Compound	Space group	Case	Theory	Remark	Result	experimental value
zincblende GaSb	F-43m	(001) in-plane biaxial strain of -1%	PBEsol	-	mean phonon thermal conductivity κph at a temperature of 300 K 31.53 W/m-K; κ_lat ⊥ c at 300 K 31.18 W/m-K; c-axis component of the lattice thermal conductivity tensor at 300 K 32.22 W/m-K; directionally averaged lattice thermal conductivity at 300 K without isotope scattering 32.41 W/m-K	unstrained GaSb (cubic, F-43m): thermal conductivity = 0.33 W/(cm K) (300 K); unstrained GaSb (zincblende, F-43m): thermal conductivity = 33 W/(m K) (298 K), thermal conductivity = 0.32 W/(cm K) (single crystal, 300 K)
Cu3Au-type Pt3In	-	+1.6% equibiaxial strain in (111), other strain components zero	r2SCAN	-	density of states within about 0.2 eV of the Fermi energy 0.747 states/eV per atom; average Fermi velocity 4.068 10⁵ m/s; strain energy Es 12.04 meV atom⁻¹; mean in-plane stress σ∥ (positive = tensile) 7.048 GPa	-
cubic ordered Mg0.75Zn0.25O	Pm-3m	-	rigid-ion Morse (force field)	-	atomic volume 9.4 Å³/atom	-
SiSn	P-6m2	at 0.5 GPa	r2SCAN+D3(BJ)	-	atomic volume 26.6 Å³/atom	-
monoclinic Nb3WS8	C2/m	-	HSE06+D3(BJ)	-	lowest optical phonon frequency at Γ (imaginary shown as negative) 70.30 cm-1	-
cubic Sr3AlO	Pm-3m	-	SevenNet-l3i5 (machine-learned potential)	-	Voigt–Reuss–Hill shear modulus 21.17 GPa; E_VRH 53.69 GPa; elastic tensor component C11 67.09 GPa; elastic tensor component C12 24.37 GPa; elastic tensor component C44 21.04 GPa; Poisson's ratio (Voigt–Reuss–Hill average) 0.268	-
orthorhombic ordered Sn0.5Si0.5O2	Pnc2	-	PBEsol	without LO-TO splitting	highest-frequency Γ mode without LO–TO splitting 802 cm-1	-
tetragonal Hf3CuZn2	P4/mmm	-	MACE-MPA-0 (machine-learned potential)	-	ΔHf -0.16 eV/atom	-
cubic InN	-	(001) in-plane biaxial strain of +1.6%	PBEsol	without LO-TO splitting	highest-frequency Γ mode without LO–TO splitting 450 cm-1	InN (F-43m): highest zone-centre phonon = 457 cm⁻¹ (film, Raman scattering)
orthorhombic InGa3Al2Sb6	Pmm2	-	HSE12	-	computed Eg (direct) 1.163 eV	-
Zr6PtAl2	P-62m	-	HSE06	-	bulk modulus B 117 GPa	-
monoclinic Rb2HfBr4I2	C2/m	-	r2SCAN	-	atomic volume 38.2 Å³/atom	-
YCd2SbO6	R3	-	PBEsol	-	static dielectric constant 16.6	-
tetragonal TiMoRu3Ir3	P4mm	at the lattice parameters of TiMoRu3Ni3	HSE06	-	density of states within about 0.2 eV of the Fermi energy 0.549 states/eV per atom	-
orthorhombic BaLa2Zn2	Cmmm	-	HSE06	-	ΔHf -0.15 eV/atom	-
B1 PbS	-	+3% [110] uniaxial strain, lateral dimensions fixed	r2SCAN+rVV10	-	lowest optical phonon frequency at Γ (imaginary shown as negative) -41.00 cm-1	-
tetragonal FePd2Cu	P4/mmm	+1.5% [001] uniaxial strain, lateral dimensions fixed	HSE06	doubtful: the cells may be in different spin or electronic states, so their differences needn't come from the stated change	density of states within about 0.2 eV of the Fermi energy 0.267 states/eV per atom; spin polarisation in the vicinity of the Fermi level -22.90 %; maximum atom-resolved spin moment 3.562 Bohr magnetons; tension-positive uniaxial stress 2.312 GPa	-
tetragonal Cd3Mn2SeTe4	I-4m2	at the lattice parameters of Cd3Zn2SeTe4	CAM-B3LYP	-	net magnetic moment μ 1.00 μB per atom	-
monoclinic Lu10PN	P2/m	-	PET-OMAD-S (machine-learned potential)	without LO-TO splitting	highest-frequency Γ mode without LO–TO splitting 412 cm-1	-
orthorhombic MgLiVO4	Cmcm	at 5 GPa	LDA+U	-	atomic volume 10.0 Å³/atom	MgLiVO4 (Cmcm) at ambient pressure: volume = 10.80 Å³/atom (293 K, diffraction)
open-framework Si (Si24)	-	-	r2SCAN	-	computed energy band gap 0.70 eV	band gap = 1.29 eV (powder, optical absorption edge)
monoclinic ordered Cs1.5K0.5AuP	Pm	-	r2SCAN	-	ΔHf -0.57 eV/atom	-
Hf2CS	R3m	-	SCAN	-	atomic volume 14.6 Å³/atom	-
Al3InPAsSb2	Cm	-	r2SCAN	-	theoretical density 4.255 g/cc; average nearest-neighbour interatomic distance 2.504 Å; unit-cell edge length a 8.466 Å; lattice constant b 8.416 Å; c 7.312 Å; β (conventional cell) 125.2 degrees	-
monoclinic ordered Cs0.75Rb1.25Te	Pm	-	SCAN	doubtful: it includes the strain energy of another functional's geometry	ΔHf -1.16 eV/atom	-
Ti3RuRh2	P4/mmm	-	HSEsol	-	density of states within about 0.4 eV of the Fermi energy 0.721 states/eV per atom	-
hexagonal N	P6_3/mmc	at 0.5 GPa	rVV10	-	computed energy band gap 6.29 eV	N2 (Pa-3): optical gap = 8.5 eV (film, 6 K, VUV absorption)
triclinic ordered Mg0.2Cd0.8Se0.8S0.2	P1	-	PBEsol+D3(BJ)	-	atomic volume 26.7 Å³/atom	-
monoclinic AgNCO	P2_1/m	under uniaxial strain of -3% in the [100] direction	HSE06+D3	-	computed energy band gap 4.44 eV	-
HfTaTiSi6	P2	-	r2SCAN	-	density of states within about 0.2 eV of the Fermi energy 0.261 states/eV per atom	-
ZrPd2Mg	Fm-3m	-	r2SCAN	-	density of states within about 0.2 eV of the Fermi energy 0.591 states/eV per atom	-
TiMoCo2	Cmmm	-	PBEsol	without LO-TO splitting	highest-frequency Γ mode without LO–TO splitting 307 cm-1	-